Simulation summary

formula  symmetry  case  method  remark  maximum zone-center phonon frequency (no LO-TO splitting) [cm⁻¹]  observed
rock-salt ScAs  -  -  r2SCAN  without LO-TO splitting  235  -
AlB2-type VB₂  -  uniaxial strain ε = +1.5% along [112̄0]  PBEsol  without LO-TO splitting  935  -
trigonal CuNiAl₃  P3m1  -  PET-OMat-S (machine-learned potential)  without LO-TO splitting  372  -
CsCl-type MgAg  -  biaxially strained by +4.5% in the (001) plane, cell otherwise fixed  EAM (force field)  without LO-TO splitting  198  -
trigonal InBP₂  P3m1  -  PBEsol  without LO-TO splitting  699  -
galena (PbS)  -  -  PBEsol  without LO-TO splitting  70  highest zone-centre phonon = 65.04 cm⁻¹ (300 K, zone-centre TO phonon)
rock-salt BaS  -  -  PBE  without LO-TO splitting  135  highest zone-centre phonon = 150 cm⁻¹ (infrared reflection TO mode)
trigonal LaAl₂As₂  P3̄m1  -  PBEsol  without LO-TO splitting  292  -
tetragonal Ru₃Ag  P4/mmm  -  PET-OMAD-S (machine-learned potential)  without LO-TO splitting  210  -
trigonal MgZnSe₂  P3m1  -  PBE  without LO-TO splitting  281  -
tetragonal TiRuNiAl  P4mm  -  PBEsol  without LO-TO splitting  411  -
TiWTaAl  F-43m  -  PBEsol  without LO-TO splitting  321  -
tetragonal AlBP₂  P4̄m2  biaxially strained by -1.5% in the (110) plane  PET-OMat-S (machine-learned potential)  without LO-TO splitting  676  -
tetragonal PtHg₂  P4/mmm  -  LDA  without LO-TO splitting  174  -
hexagonal close-packed Re  -  biaxially strained by +1.5% in the (101̄0) plane  EAM (force field)  without LO-TO splitting  241  -
orthorhombic AsAlNP  Pmm2  -  PET-MAD-S 1.6 (machine-learned potential)  without LO-TO splitting  711  -
HgZnS2  P3m1  -  PET-OMAD-S (machine-learned potential)  without LO-TO splitting  324  -
AlN  -  uniaxial strain ε = -3% along [11̄00]  PBEsol  without LO-TO splitting  724  AlN (F-43m): highest zone-centre phonon = 646 cm⁻¹ (film, infrared spectroscopic ellipsometry)
β-Sn  I4₁/amd  biaxially strained by +4.5% in the (001) plane, cell otherwise fixed  GFN1-xTB (tight binding)  without LO-TO splitting  173  Sn (β-Sn, I41/amd): highest zone-centre phonon = 126.6 cm⁻¹ (Γ5 mode, zero-pressure value of fit to pressure data, Raman spectroscopy)
hexagonal ScAgO₂  P6₃/mmc  -  PBEsol  without LO-TO splitting  672  -
rhombohedral B₂PSb  R3m  biaxially strained by +3% in the (0001) plane  MACE-MPA-0+D3(BJ) (machine-learned potential)  without LO-TO splitting  565  -
SrPb  Cmcm  -  PET-OMAD-S (machine-learned potential)  without LO-TO splitting  114  -
ScAlN2  P-4m2  -  PBEsol  without LO-TO splitting  655  -
rhombohedral ZrHfN₂  R3̄m  -  PBEsol  without LO-TO splitting  525  -